{"formula": "Ga1 La2 Ni1 O6", "sg": "C2/m", "case": "(001)-layered antiferromagnetic order", "xc": "hybrid DFT (HSE06)", "net spin moment [Bohr magnetons per atom]": 0.00}
{"formula": "Co5 Mo2 Pt1", "sg": "Amm2", "xc": "DFT (r2SCAN)", "net spin moment [Bohr magnetons per atom]": 0.53}
{"formula": "Co2 Fe2 Si1", "sg": "R-3m", "case": "fixed Fe2Co2Al cell", "xc": "DFT (r2SCAN)", "net spin moment [Bohr magnetons per atom]": 1.71}
{"formula": "MnZn4Cd2", "sg": "I4/mmm", "xc": "DFT (r2SCAN)", "remark": "not the ground state", "net spin moment [Bohr magnetons per atom]": 0.44}
{"formula": "Ir5 Mn2 Rh5", "sg": "Pmmm", "case": "[010]–[100] shear strain: +3%", "xc": "DFT (r2SCAN)", "net spin moment [Bohr magnetons per atom]": 0.36}
{"formula": "Mn1 Rh3 Sc2", "sg": "P-3m1", "xc": "rVV10+SOC", "net spin moment [Bohr magnetons per atom]": 0.74}
{"formula": "B2 Co1 Fe1", "sg": "Amm2", "xc": "DFT (r2SCAN)", "remark": "doubtful", "net spin moment [Bohr magnetons per atom]": 0.12}
{"formula": "Hf1 Si1 V1", "sg": "P-62m", "xc": "WC", "net spin moment [Bohr magnetons per atom]": 0.22}
{"formula": "Ba1 Gd2 Se3", "sg": "P-3m1", "xc": "PBEsol+SOC", "remark": "not the ground state", "net spin moment [Bohr magnetons per atom]": 2.25}
{"formula": "Mg1 Mn2 S1 Se2", "sg": "Imm2", "case": "fixed MgZn2SSe2 cell", "xc": "SCAN+rVV10", "net spin moment [Bohr magnetons per atom]": 1.67}
{"formula": "Cr1 F6 Nb1", "sg": "P4/mmm", "case": "ferromagnetic", "xc": "mBEEF", "net spin moment [Bohr magnetons per atom]": 0.20}
{"formula": "UAsTe", "sg": "P4/nmm", "case": "+1.5% biaxial strain in the (001) plane", "xc": "HISS", "net spin moment [Bohr magnetons per atom]": 0.69, "lab value": "unstrained UAsTe (I4/mmm): saturation moment per atom 0.43 μB (magnetization)"}